Computed values

1. MnAlF5 (No. 71), +2.4% (100) biaxial strain, out-of-plane dimension fixed: HSE06 magnetization M 0.71 Bohr magnetons per atom
2. Nb5Sn (No. 65): vdW-DF3-opt1 electronic density of states near the Fermi level (within about 0.2 eV) 0.897 states/eV per atom
3. TaPt8 (No. 139), under uniaxial strain of +0.8% in the [100] direction: PET-OMat-S (machine-learned potential) atomic volume 15.8 Å3/atom
4. actinium oxide (Ac2O3) (No. 164), at a pressure of 16 GPa: PET-OMat-S+D3(BJ) (machine-learned potential) (remark: without LO-TO splitting) highest Γ-point phonon frequency 471 cm-1
5. Pd8B3C (No. 89): MS0 formation energy 0.17 eV per atom
6. Li2GeSe3 (No. 44), +1% (001) biaxial strain: PET-MAD-S 1.6+D3(BJ) (machine-learned potential) atomic volume 23.2 Å3/atom
7. MnPt8 (I4/mmm): HSEsol electronic density of states near the Fermi level (within about 0.2 eV) 0.565 states/eV per atom, spin polarization near the Fermi level 6.68 %, maximum local spin moment 4.278 μB
8. Cd2SiTe4 (No. 121): HSE06 calculated smallest direct gap 2.363 eV
9. MgZn3Se4 (No. 160), in the CdZn3Se4 lattice: r2SCAN (remark: without LO-TO splitting) highest Γ-point phonon frequency 310 cm-1
10. NaLiAu2F8 (C2/m): PBEsol (remark: doubtful) electron effective mass 1.32 m_e
11. MoIrPt8 (No. 83): PBEsol incompressibility 302 GPa
12. CuZnBi (Cmcm): optPBE-vdW electronic density of states near the Fermi level (within about 0.2 eV) 0.302 states/eV per atom
13. Ti2NiAl9 (P-1): r2SCAN formation energy -0.25 eV per atom
14. YNiGe (No. 194): PBEsol electronic density of states near the Fermi level (within about 0.2 eV) 0.737 states/eV per atom, Voigt–Reuss–Hill shear modulus 52.51 GPa, Young's modulus (Voigt–Reuss–Hill average) 135.4 GPa, elastic stiffness coefficient c11 214.8 GPa, elastic stiffness coefficient c12 95.18 GPa, elastic stiffness coefficient c13 81.86 GPa
15. V2MoO8 (No. 35), under uniaxial strain of +1% in the [001] direction: CHGNet 0.3.0 (machine-learned potential) atomic volume 13.8 Å3/atom [experimental value: unstrained V2MoO8 (Cmm2): volume = 13.18 Å³/atom (diffraction)]
16. Ta5V (No. 65): r2SCAN a-axis length 4.623 angstrom, b lattice parameter 13.80 angstrom, cell parameter along the c axis 3.258 angstrom, ρ_calc 15.27 g/cm^3, mean nearest-neighbour distance 2.780 angstrom, shortest Ta–X distance (X in the first shell) 2.733 angstrom
17. HfNbW2N4 (P3m1): HSE06 (remark: doubtful: it includes the strain energy of another functional's geometry) formation energy -0.62 eV per atom
18. HgS (C2): rVV10 a-axis length 7.339 angstrom, b lattice parameter 4.236 angstrom, cell parameter along the c axis 9.676 angstrom, ρ_calc 7.706 g/cm^3, mean nearest-neighbour distance 2.432 angstrom, mean bond length at the Hg site for 2-fold coordination 2.432 angstrom [experimental value: HgS (phase not stated): density = 7.73 g/cm³]
19. Ta2PdSi2 (No. 71): HSE06 formation energy -0.70 eV per atom
20. VHf2S2Se4 (No. 5): HSE06 calculated energy gap 0.00 eV
21. YCu4Zn2 (I4/mmm): r2SCAN electronic density of states near the Fermi level (within about 0.2 eV) 0.452 states/eV per atom
22. Ag4SiGeSe2S4 (Cm): LDA (remark: doubtful: it includes the strain energy of another functional's geometry) ΔH_mix relative to Ag4SiGeSe6 (Cm) and Ag4SiGeS6 (Cm) -16.88 meV per atom
23. SnGe6Si (No. 156), at a pressure of 1 GPa: PBEsol softest optical mode frequency at q = 0 (negative if unstable) 40.15 cm-1
24. Pd6Ag2B (Fm-3m): BEEF-vdW formation energy -0.18 eV per atom